| compound | symmetry | method | average volume per atom [A^3/atom] | expt. |
|---|---|---|---|---|
| Ga2BaSe4 | P4/nbm | r2SCAN | 29 | - |
| TlCa2K | Fm-3m | r2SCAN | 33 | - |
| RuMoBr6 | Pmm2 | r2SCAN+U+rVV10 | 28 | - |
| platinum(IV) selenide | P21/c | r2SCAN+D4 | 23 | PtSe2 (P-3m1): volume = 20.18 Å³/atom (diffraction) |
| Cr3V3Si2 | R32 | r2SCAN | 12 | - |
| RbBeSb | C2/m | r2SCAN+rVV10 | 31 | - |
| lithium hexafluoromanganate(IV) | P-3m1 | r2SCAN | 10 | volume = 10.44 Å³/atom (diffraction) |
| CuZr4P5 | P-3m1 | r2SCAN | 18 | - |
| matlockite-type strontium chloride fluoride | - | r2SCAN | 20 | volume = 19.74 Å³/atom (diffraction) |
| ThFeP2 | Cccm | r2SCAN | 19 | - |
| VPdF7 | Cm | r2SCAN+U | 14 | - |
| BaS2 | C2/c | r2SCAN | 30 | volume = 29.04 Å³/atom (diffraction) |